Within r²SCAN, Hf₄C₃S [Cmmm] is found to have a lattice constant a of 6.813 Å, a lattice constant b of 9.541 Å, a lattice constant c of 3.344 Å, a density of 11.95 g/cm³, a mean distance to the nearest neighbour of 2.323 Å and a mean distance from Hf to its 6 nearest neighbours of 2.390 Å. AgKCsF₅ [Pmm2] (m/n superlattice, m = 2, n = 2) was studied in GGA-PBEsol, where its density of states within about 0.4 eV of the Fermi level equals 0.440 states/eV per atom. As measured, CoZr2 (I4/mcm) has a formation enthalpy of -79.3 kJ/mol (by direct synthesis calorimetry). Within GGA-PBEsol, CoZr₂ [I4/mmm] is found to have a formation energy of -0.20 eV/atom. Co2AgSn [P4/mmm] was studied in GGA-PBEsol, where its bulk modulus equals 167 GPa.